Calculated properties

KGd(CO3)2 [C2/c] / a calculation of Ce³⁺'s light (PBEsol ΔSCF and a learned potential's force constants) / width of each of Ce³⁺'s two emission bands at 300 K 241 meV
Ca3(BO3)2 [R-3c] / a calculation of Ce³⁺'s light (r2SCAN+U ΔSCF and a learned potential's force constants) / width of each of Ce³⁺'s two emission bands at 300 K 239 meV
Gd$_{2}$LuYSi$_{2}$O$_{10}$ [P$\bar{1}$, no. 2] / a calculation of Ce³⁺'s light (r2SCAN+U ΔSCF and a learned potential's force constants) / width of each of Ce³⁺'s two emission bands at 300 K 363 meV
gadolinium pyrosilicate [P2$_{1}$/c, no. 14], site: Gd2 / a calculation of Ce³⁺'s light (r2SCAN+U ΔSCF and a learned potential's force constants) / width of each of Ce³⁺'s two emission bands at 300 K 270 meV